DFT results

With HSE, we obtain for a neutral As interstitial in Rb2As3 [Fmmm] (30-atom cell) a theoretical largest E<sub>g</sub> near the Fermi energy of 0.870 eV and a theoretical electronic gap between occupied and empty levels of 0.000 eV.
Calculations on a neutral F-site vacancy (V<sub>F</sub>) (next to 1 H and 1 Mn) in K<sub>2</sub>H<sub>2</sub>MnOF<sub>5</sub> [P2<sub>1</sub>/m] (periodic cell with 44 atoms) with revPBE0 (remark: not the ground state; doubtful: the result may owe much to the strain of another method's geometry) yield a theoretical largest E<sub>g</sub> near the Fermi energy of 1.386 eV and a theoretical electronic gap between occupied and empty levels of 1.227 eV.
Calculations on a Rh dopant on a Ge site (Rh<sub>Ge</sub>) in LiNbO3-type zinc metagermanate [R3c] (1 out of 8) with HISS (remark: doubtful) yield a theoretical largest E<sub>g</sub> near the Fermi energy of 2.698 eV.
With LAK, we obtain for ilmenite NiTiO3 [R-3] (remark: not the ground state) a theoretical largest E<sub>g</sub> near the Fermi energy of 2.518 eV and a theoretical electronic gap between occupied and empty levels of 2.518 eV.
Calculations on an Au dopant on a Hg site (Au<sub>Hg</sub>) in HgCdMg<sub>2</sub>Se<sub>4</sub> [I-42m] (1 out of 4) with BLYP+D3 yield a theoretical largest E<sub>g</sub> near the Fermi energy of 0.968 eV and a theoretical electronic gap between occupied and empty levels of 0.000 eV.
With r2SCAN+D3(BJ), we obtain for Al substituting for Zn (next to 4 Se) in Zn4SSe3 [Amm2] (1 in 16) a theoretical largest E<sub>g</sub> near the Fermi energy of 2.034 eV and a theoretical electronic gap between occupied and empty levels of 0.000 eV.
Calculations on a neutral Pb antisite on the Sn site (Pb<sub>Sn</sub>) (next to 6 Se) in Sn<sub>2</sub>Pb<sub>3</sub>Se<sub>4</sub>Te [Cm] (periodic cell with 30 atoms) with HSE yield a theoretical largest E<sub>g</sub> near the Fermi energy of 0.662 eV and a theoretical electronic gap between occupied and empty levels of 0.662 eV.
Experiment gives ZrSSe (alloy, P-3m1) a band gap of 1.32 eV (optical absorption). With HSE12s, we obtain for ZrSSe [P3m1] a theoretical largest E<sub>g</sub> near the Fermi energy of 0.925 eV and a theoretical electronic gap between occupied and empty levels of 0.925 eV.
With HISS, we obtain for a neutral O-site vacancy (V<sub>O</sub>) in a sheet of ZrP<sub>2</sub>O<sub>6</sub>F<sub>2</sub> (periodic cell with 33 atoms) a theoretical largest E<sub>g</sub> near the Fermi energy of 5.789 eV and a theoretical electronic gap between occupied and empty levels of 5.789 eV.
Calculations on Co substituting for Al (site 3 of 3) in Sc2GaAl3N6 [P4mm] (1 in 12) with HSE yield a theoretical largest E<sub>g</sub> near the Fermi energy of 1.875 eV and a theoretical electronic gap between occupied and empty levels of 1.875 eV.
With HSE, we obtain for GeSi<sub>4</sub>O<sub>10</sub> [F222] a theoretical largest E<sub>g</sub> near the Fermi energy of 7.056 eV and a theoretical electronic gap between occupied and empty levels of 7.056 eV.
Calculations on an As dopant on a Se site (As<sub>Se</sub>) (site 2 of 5) in Zn<sub>3</sub>Hg<sub>2</sub>Se<sub>5</sub> [Cm] (1 out of 15) with SCAN+rVV10 yield a theoretical largest E<sub>g</sub> near the Fermi energy of 0.460 eV and a theoretical electronic gap between occupied and empty levels of 0.000 eV.
Calculations on CaBa<sub>2</sub>S<sub>3</sub> [P-3m1] with PBEsol+D3 yield a theoretical largest E<sub>g</sub> near the Fermi energy of 2.103 eV and a theoretical electronic gap between occupied and empty levels of 2.103 eV.
Calculations on VCs<sub>2</sub>Br<sub>6</sub> [Fm-3m] with r²SCAN (remark: doubtful) yield a theoretical largest E<sub>g</sub> near the Fermi energy of 1.384 eV.
With r²SCAN, we obtain for TiSn3S6Se2 [C2] a theoretical largest E<sub>g</sub> near the Fermi energy of 0.513 eV and a theoretical electronic gap between occupied and empty levels of 0.513 eV.
Calculations on a neutral S-site vacancy (V<sub>S</sub>) (site 1 of 3) in AlGd<sub>3</sub>MgS<sub>7</sub> [P6<sub>3</sub>] (periodic cell with 24 atoms) with HISS yield a theoretical largest E<sub>g</sub> near the Fermi energy of 2.474 eV, a theoretical electronic gap between occupied and empty levels of 2.474 eV, a total spin magnetic moment of the cell of 42 μ_B and a maximum site-projected spin moment of 7.025 μ_B.
In the lab, undoped As2Te3 (monoclinic, C2/m) shows a band gap of 1.0 eV (0 K). Calculations on Pb substituting for Te (site 3 of 3) in alpha-As2Te3 [C2/m] (1 in 18) with HSE yield a theoretical largest E<sub>g</sub> near the Fermi energy of 0.658 eV and a theoretical electronic gap between occupied and empty levels of 0.658 eV.
With OFR2, we obtain for ScAcO<sub>3</sub> [Imma] a theoretical largest E<sub>g</sub> near the Fermi energy of 4.159 eV and a theoretical electronic gap between occupied and empty levels of 4.159 eV.
Experimentally, In0.5Ga0.5N (alloy, wurtzite, P63mc) has a band gap of 1.75 eV (film, 295 K, optical absorption). Calculations on GaInN<sub>2</sub> [Pm] with GW (G₀W₀@r2SCAN) yield a theoretical largest E<sub>g</sub> near the Fermi energy of 0.936 eV and a theoretical electronic gap between occupied and empty levels of 0.936 eV.
Calculations on Cu2ZnGeTe4 [I-4] with MS-PBEl yield a theoretical largest E<sub>g</sub> near the Fermi energy of 0.264 eV and a theoretical electronic gap between occupied and empty levels of 0.000 eV.
Experimentally, ZnSiAs2 (I-42d) has a band gap of 1.7 eV. Calculations on chalcopyrite zinc silicon diarsenide with SCAN0 yield a theoretical largest E<sub>g</sub> near the Fermi energy of 2.565 eV and a theoretical electronic gap between occupied and empty levels of 2.565 eV.
With HSE, we obtain for Mo<sub>2</sub>W<sub>2</sub>STe<sub>7</sub> [P1] a theoretical largest E<sub>g</sub> near the Fermi energy of 0.969 eV and a theoretical electronic gap between occupied and empty levels of 0.969 eV.
Calculations on Mo4S7Se [P3m1] with HSE06@PBE yield a theoretical largest E<sub>g</sub> near the Fermi energy of 1.164 eV and a theoretical electronic gap between occupied and empty levels of 1.164 eV.
Calculations on an Al dopant on a Ge site (Al<sub>Ge</sub>) in PdGeSe<sub>3</sub> [C2/m] (1 out of 6) with HSE yield a theoretical largest E<sub>g</sub> near the Fermi energy of 1.459 eV and a theoretical electronic gap between occupied and empty levels of 0.000 eV.